Computed values

Crystal	Symmetry	Case	Theory	Remark	Result	expt.
cubic BP	-	-0.75% [111] uniaxial strain	MACE-MPA-0 (machine-learned potential)	-	V/N 12 A^3/atom	unstrained BP (F-43m): volume 11.77 Å³/atom (diffraction)
NiAs-type PtSn	P63/mmc	at 4 GPa	LAK	-	N(E) within ~0.2 eV of E_F 0.338 states/eV per atom; mean Fermi speed 10.41 10⁵ m/s	-
antiperovskite InSc3N	-	-	r2SCAN	-	e-ph coupling constant 0.171; electron mean free path at room temperature 9.804 nm	-
cubic BaF2	Fm-3m	+2.4% [001] uniaxial strain	PBEsol	-	E_strained − E_unstrained 2.031 meV per atom; uniaxial normal stress (compression negative) 1.598 GPa	-
B3P2N	Imm2	-	PBE	-	m_e* 0.40 m0	-
Al2MgO4 spinel	-	-	r2SCAN	-	formation enthalpy -3.2 eV atom⁻¹	formation enthalpy -2303.6 kJ/mol (spinel, 298 K)
Ta7W intermetallic	Im-3m	-	PBEsol	-	largest normal-mode wavenumber at the simulation cell's Brillouin-zone center 178.2 cm-1; mixing energy relative to W and Ta in the Im-3m structure -20.34 meV per atom; ν_H 0.354; polycrystalline longitudinal elastic wave velocity v_l 4.259 km/s; transverse elastic wave velocity in the polycrystal 2.026 km/s; Debye temperature Θ_D from the average sound velocity 262.2 K	-
Be	P63/mmc	-1.2% uniaxial strain along [0001]	MACE-MPA-0 (machine-learned potential)	-	V/N 8 A^3/atom	unstrained Be (P63/mmc): volume 8.11 Å³/atom (diffraction)
hieratite (K2SiF6)	-	at a pressure of 12 GPa	HSE06@PBE	-	calculated band gap 11.4 eV	K2SiF6 (Fm-3m) at ambient pressure: optical gap 9.6 eV (powder, 7.3 K, exciton peak in synchrotron VUV luminescence excitation spectrum)
ThCr2Si2-type Ir2LaSi2	-	-	PBEsol	-	ρ_ph(300 K) in the ab plane 34.00 μΩ cm; 300 K lattice-scattering resistivity along c 13.15 μΩ cm; e-ph coupling constant 0.365; electron mean free path at room temperature 8.871 nm	-
GaSrSiH	P3m1	-	LAK	-	hole conductivity effective mass (directional harmonic mean) 0.224 m0	-
GaAl2AsSb2	I-4m2	-	PBEsol	-	frequency of the lowest Γ-point optical mode (negative values denote imaginary frequencies) 54.75 cm-1; average lattice thermal conductivity at room temperature 20.52 W/(m·K); in-plane (⊥ c) lattice thermal conductivity at room temperature 23.67 W/(m·K); mean κ_lat of the monoisotopic crystal at room temperature 20.86 W/(m·K)	-
indium arsenide (InAs)	-	at a pressure of 3 GPa	PBEsol	-	a-axis length 5.992 Å; crystal density 5.858 g/cm3; mean distance to the closest neighbouring atom 2.595 Å; shortest center-to-vertex distance in the As coordination polyhedron 2.595 Å; maximum distance from As to its first-shell neighbors 2.595 Å; relative volume change -4.662 %	InAs (F-43m) at ambient pressure: density 5.66 g/cm³ (given as specific gravity); InAs (zinc blende, F-43m) at ambient pressure: a = 6.05 Å
zirconium platinum germanide (ZrPtGe)	F-43m	-	GW (G0W0@PBE)	-	calculated minimum direct energy gap 2.433 eV	-
zirconium titanium boride (Zr2TiB6)	R-3m	-	PBEsol	-	bulk elastic modulus 253 GPa	-
half-Heusler SnCuMg	-	-	PBEsol	without LO-TO splitting	ω_max(Γ) 230 cm-1	-